Calculated properties

spinel CdAl2O4 (Fd-3m), -1.6% uniaxial strain along [001] / MACE-MPA-0 (machine-learned potential) / strain energy 0.727 meV atom⁻¹ / uniaxial stress (+ tensile, − compressive) -1.326 GPa
CrNiSe$_2$ (P$\bar{3}$m1, #164) / MACE-MPA-0 (machine-learned potential) / second-order elastic constant C$_{44}$ 19.78 GPa / Poisson's ratio (Hill) 0.417 / isotropic aggregate V$_P$ 3.989 km s⁻¹ / polycrystalline transverse sound velocity 1.504 km s⁻¹ / θ$_D$ from elastic constants 198.1 K
InF$_3$ (Pm$\bar{3}$m, #221), -1% (110) biaxial strain / DFT-LDA (remark: doubtful) / softest optical mode frequency at q = 0 (negative if unstable) 111.1 cm^-1
MgNiO$_2$ (P3m1, #156) / revPBE (remark: doubtful: it includes the strain energy of another functional's geometry) / ΔH$_f$ -1.5 eV atom⁻¹
VWC (Pmn2$_1$, #31), +1.6% [100] uniaxial strain / DFT (PBE) / mean density of states in a window of roughly ±0.2 eV centred on E$_F$ 0.534 states/eV per atom / strain energy 3.313 meV atom⁻¹ / uniaxial stress (+ tensile, − compressive) 5.942 GPa
GdLaP10 (P21/m) / PBE+U / maximum spin magnetic moment on a single atom 6.890 Bohr magnetons
LaZn (Pm$\bar{3}$m, #221) / DFT (PBE) / mean atomic volume 27 Å³/atom [observed: volume = 26.37 Å³/atom (diffraction)]
In$_4$TeSe$_2$S (P3m1, #156) / PET-MAD-S 1.6+D3(BJ) (machine-learned potential) / softest optical mode frequency at q = 0 (negative if unstable) 18.71 cm^-1
1T-PtTe$_2$ / MACE-MPA-0 (machine-learned potential) / mean atomic volume 26 Å³/atom [observed: volume = 24.43 Å³/atom (diffraction)]
Sc$_2$GaN$_3$ (I4/mmm, #139) / DFT (PBEsol) / calculated E$_g$ (direct) 0.377 eV
NaMn$_2$InSe$_4$ (I$\bar{4}$2m, #121) / r2SCAN+rVV10 / calculated E$_g$ (direct) 2.052 eV
cubic K$_2$TeBr$_6$ / DFT (PBEsol) / effective mass of electrons 0.34 m_0
willemite-II Si$_3$N$_4$ / SevenNet-0 (machine-learned potential) / total energy with respect to the P31c structure 91.83 meV atom⁻¹
NbMoRu6 (P-6m2) / MACE-MPA-0 (machine-learned potential) / ΔH$_f$ -0.1 eV atom⁻¹
MnFePd6 (Fm-3m) / DFT (PBEsol) / ρ 11.00 g/cm³ / average distance from each atom to its closest neighbor 2.714 angstrom / a 7.677 angstrom / Pd-site bond length averaged over the 12 nearest neighbours 2.714 angstrom
Rb$_3$PbMn$_2$F$_9$ (P4/mmm, #123) / PBE+U / mean atomic volume 19 Å³/atom
Mo$_3$WS$_8$ (Pmm2, #25), +0.8% (010) biaxial strain / rev-vdW-DF2 / reciprocal of the direction-averaged inverse hole effective mass 0.653 m_0
TiSi$_7$C$_8$ (P3m1, #156), -3% (0001) biaxial strain / GFN1-xTB (tight binding) / mean atomic volume 11 Å³/atom
ZrN (P6$_3$/mmc, #194), +0.8% (0001) biaxial strain / WC / calculated E$_{gap}$ 0.0 eV [observed: unstrained ZrN (NaCl type, Fm-3m): band gap = 0 eV (a metal, no gap)]
Sn2Pb3Si3 (Pm), -1.6% biaxial strain in the (001) plane / DFT (PBE) / mean density of states in a window of roughly ±0.2 eV centred on E$_F$ 0.417 states/eV per atom / average in-plane normal stress (+ tensile, − compressive) -0.828 GPa
Sn$_2$PtS$_4$Se$_2$, isolated sheet, -1.6% in-plane biaxial strain / DFT (PBEsol) / calculated E$_{gap}$ 1.2 eV
Ba$_2$SrPbHf$_4$O$_{12}$ (I4/mmm, #139), -1.6% [100] uniaxial strain / r2SCAN meta-GGA / strain energy 3.006 meV atom⁻¹ / uniaxial stress (+ tensile, − compressive) -4.202 GPa
Zn5S3Se2 (Cm) / DFT-LDA / calculated E$_{gap}$ 1.4 eV
HfSnSe$_4$, isolated sheet, +1% in-plane biaxial strain / DFT (PBEsol) / electron work function 5.9 eV
WMoSe$_4$, isolated sheet / r2SCAN meta-GGA / ionization energy 5.5 eV
KO$_4$Cl (F$\bar{4}$3m, #216), under 4.5 GPa pressure / HSE06@PBE / calculated E$_g$ (direct) 7.377 eV [observed: KO4Cl (Pnma) at ambient pressure: band gap = 6.0 eV (approximate value)]
Sn3PtSe8 (P-3m1) / rVV10 / mean atomic volume 26 Å³/atom
InGaZnO4 (R3m), +2.4% biaxial strain in the (0001) plane / HSE06 hybrid DFT / calculated E$_{gap}$ 2.9 eV [observed: unstrained InGaZnO4 (R-3m): band gap = 3.5 eV (single crystal)]
Ga$_4$SnSiO$_{10}$ (Amm2, #38) / SevenNet-0+D3(BJ) (machine-learned potential) / incompressibility 182 GPa
cubic GeTe (Fm$\bar{3}$m, #225) / DFT (PBE) / modulus of rigidity (Hill average) 41.72 GPa / VRH Young's modulus 97.72 GPa / total energy with respect to the R3m structure 19.64 meV atom⁻¹ / Poisson's ratio (Hill) 0.171 / isotropic aggregate V$_P$ 4.131 km s⁻¹ [observed: GeTe (R3m): shear modulus = 20 GPa (resonant ultrasound spectroscopy at room temperature), Young's modulus = 50.9 GPa (resonant ultrasound spectroscopy at room temperature), Poisson's ratio = 0.27 (resonant ultrasound spectroscopy at room temperature), longitudinal speed of sound = 3437 m/s]
SnS$_2$ (I$\bar{4}$2d, #122), [001]–[110] shear strain: +1.2% / DFT-LDA / calculated E$_g$ (direct) 1.411 eV [observed: unstrained SnS2 (CdI2 type, P-3m1): smallest direct gap = 2.88 eV (single crystal, forbidden direct transitions, optical absorption)]
CoZnTe$_2$ (P3m1, #156) / DFT (PBEsol) / net magnetic moment μ 0.5 Bohr magnetons per atom